Calculated properties

[DFT-HSE06] (100)-oriented YRu2Ge2 surface in I4/mmm, thickness t = 6.3 Å: theoretical energy band gap = 0.00 eV
[DFT-r2SCAN] (100)-oriented MoCo3 surface in Pmmn, thickness t = 8.0 Å (remark: doubtful): theoretical energy band gap = 0.00 eV
[DFT-HSE06] ordered Zr0.5Ti0.5Fe in P4/mmm: theoretical energy band gap = 0.00 eV
[AM05+U] BeZn3Se4 in P-43m: theoretical energy band gap = 2.37 eV
[M06-SX] Cs2SnBrCl3I2 in Fmm2: theoretical energy band gap = 2.59 eV
[HISS] (100)-oriented Nb2Rh5Pt5 surface in C2/m, thickness t = 15.6 Å: theoretical energy band gap = 0.00 eV
[DFT-HSE06] (001)-oriented KTcO3 surface in P21/m, thickness t = 19.6 Å: theoretical energy band gap = 2.52 eV
[DFT-HSE06] (0001)-oriented CsMo3S3 surface in P63/m, thickness t = 4.4 Å: theoretical energy band gap = 0.80 eV
[DFT-HSE06] La5As4Bi in R-3m, (11-20) surface, 8.7 Å film: theoretical energy band gap = 0.33 eV
[EV93] UB2O6 (uranyl metaborate) in C2/c, nanosheet, 2L: theoretical energy band gap = 2.46 eV
[BEEF-vdW] Fe2Pt2Ni3 in C2/m, (100) surface, 8.1 Å film: theoretical energy band gap = 0.00 eV
[DFT-HSE06] WMoGe2Si2 in Amm2: theoretical energy band gap = 0.00 eV
[HISS] (001)-oriented FeCo4Ni4 surface in I4/mmm, thickness t = 5.2 Å: theoretical energy band gap = 0.00 eV
[MS-PBEl] Pb3S2Br2 in C2/m: theoretical energy band gap = 1.70 eV
[HSE12] ordered Sn0.5Ge0.5Se2 in C2/c: theoretical energy band gap = 1.14 eV
[optB88-vdW] (11-20)-oriented Zr2TaMoC4 surface in R3m, thickness t = 6.4 Å: theoretical energy band gap = 0.00 eV
[PBEsol+SOC] Fe6GaGe in Fm-3m: theoretical energy band gap = 0.00 eV
[DFT-r2SCAN] NiCu3 in P4/mmm: theoretical energy band gap = 0.00 eV; vs lab value: Cu0.75Ni0.25 (alloy, Fm-3m): band gap 0 eV (metallic, no gap)
[DFT-HSE06] ScNbFeGe2 in C2/m: theoretical energy band gap = 0.00 eV
[DFT-HSE06] ZrB2, (10-11) film, about 13 Å thick: theoretical energy band gap = 0.00 eV
[HSEsol] Cs2Na2Tl2BiSb in Pm: theoretical energy band gap = 0.60 eV
[MS-B86bl] Au3Ag3Ga in P63/m: theoretical energy band gap = 0.00 eV
[DFT-HSE06] C15 ZrNi2: theoretical energy band gap = 0.00 eV
[DFT-HSE06] CaMgSn2O6 in R3: theoretical energy band gap = 4.51 eV
[DFT-HSE06] CaPdBi, (100) film, about 11 Å thick (on the ordered crystal's own axes): theoretical energy band gap = 0.00 eV
[DFT-HSE06] (010)-oriented Zr2Mo3Si4 surface in P21/c, thickness t = 10.1 Å: theoretical energy band gap = 0.00 eV
[PBEsol+DMFT] CoCu2Al4 in Cm: theoretical energy band gap = 0.00 eV
[DFT-HSE06] (010)-oriented Y6CoBr10 surface in P-1, thickness t = 8.0 Å: theoretical energy band gap = 0.85 eV
[DFT-HSE06] Ti3Ag4 in I4/mmm: theoretical energy band gap = 0.00 eV
[r²SCAN+D3(BJ)] InSe2 in C2/m: theoretical energy band gap = 0.52 eV
[DFT-r2SCAN] CuGeAsS in R3m, (11-20) surface, 9.6 Å film: theoretical energy band gap = 0.27 eV
[DFT (LDA)] (100)-oriented SrZn2Ge2 surface in P4/nmm, thickness t = 8.7 Å: theoretical energy band gap = 0.00 eV; vs lab value: bulk SrZn2Ge2 (I4/mmm): band gap 0 eV (metallic, no gap)